We ran EAM (force field) on C16 Zr2Ni [I4/mcm, No. 140] and found that its V/N is 18 Å3/atom. In the lab, it shows a volume of 18.47 Å³/atom (diffraction).
We ran PET-MAD-S 1.6 (machine-learned potential) on ordered Mg0.5Zn0.5Se(10-10) surface [P6_3mc, No. 186] (3.6 Å thick film) and found that its E_surf is 0.4 J m⁻².
When a neutral Ag antisite on the Zn site (AgZn) in PtAgCuZn [Pmm2, No. 25] (32-atom supercell, referenced to the pure elements) is calculated with PBEsol, the ΔE_f is 0.5 eV.
We ran PBE0@PBE on the (100) surface of LaSbO4 [Pbcn] (8.1 Å film) and found that its ionization potential is 8.4 eV.
We ran optB88-vdW on TaMoS4 [Pm] and found that its density of electronic states g(E) within roughly 0.2 eV on either side of the Fermi level is 0.438 states/eV per atom.
We ran SCAN on a neutral Sr vacancy (VSr) in Sr2Co2O5 [P4/mmm, No. 123] (36-atom supercell, referenced to the pure elements) (remark: doubtful: it includes the strain energy of another functional's geometry) and found that its ΔE_f is 7.6 eV.
When the (100) surface of orthorhombic PtSi [Pnma] (11.3 Å film) is calculated with PBE, the calculated energy gap is 0.0 eV. Experimentally, bulk PtSi (B31, Pnma) has a band gap of 0 eV (a metal, no gap).
When a Ge dopant on a Ga site (GeGa) (site 3 of 3) in Ga3AlAs2P2 [P1, No. 1] (1 out of 12) is calculated with r2SCAN, the unit-cell edge length a is 3.953 Å, the b is 6.811 Å, the unit-cell edge length c is 6.836 Å, the ⟨d_NN⟩ (dopant site, 4-fold coordination) is 2.471 Å and the change in average atomic volume is 0.831 %.
When half-Heusler HfNiSi(110) surface (8.1 Å thick film) is calculated with PW91, the ionization potential is 3.6 eV.
We ran PBE on delta-Ni2Al3 [P-3m1] and found that its unit-cell edge length a is 4.042 Å, its unit-cell edge length c is 4.906 Å, its density is 4.744 g cm⁻³, its mean NN distance is 2.444 Å and its shortest interatomic distance d_min is 2.442 Å. Experiment gives Ni2Al3 (P-3m1) a = 4.036, c = 4.9 Å (Ni2Al3 type) and a density of 4.9 g/cm³.
When CoCu [C2/m, No. 12] is calculated with AM05, the density of electronic states g(E) within roughly 0.2 eV on either side of the Fermi level is 0.847 states/eV per atom, the mean Fermi velocity ⟨v_F⟩ is 3.004 10⁵ m/s, the spin polarisation in the vicinity of the Fermi level is -60.08 % and the largest atomic spin magnetic moment is 1.496 μB.
When Co2NiSi6(11-20) surface [P-3m1, No. 164] (7.5 Å thick film) is calculated with r2SCAN, the E_vac − E_F is 5.1 eV.
When the (010) surface of LiAuAsCl [Pmmn] (11.9 Å film) is calculated with r²SCAN+SOC, the E_vac − E_F is 4.9 eV.
We ran LDA on the (11-20) surface of Mg2PCl [P-6m2] (9.0 Å film) (remark: doubtful: it includes the strain energy of another functional's geometry) and found that its E_surf is 0.2 J m⁻².
We ran rev-vdW-DF2 on a Bi dopant on a Hf site (BiHf) in HfZr2Se6 [P-1, No. 2] (1 out of 4) (remark: doubtful: it includes the strain energy of another functional's geometry) and found that its substitution energy is 3.8 eV.
When CsICl2 [R-3m, No. 166] is calculated with HSE06@PBE, the calculated smallest direct gap is 3.603 eV.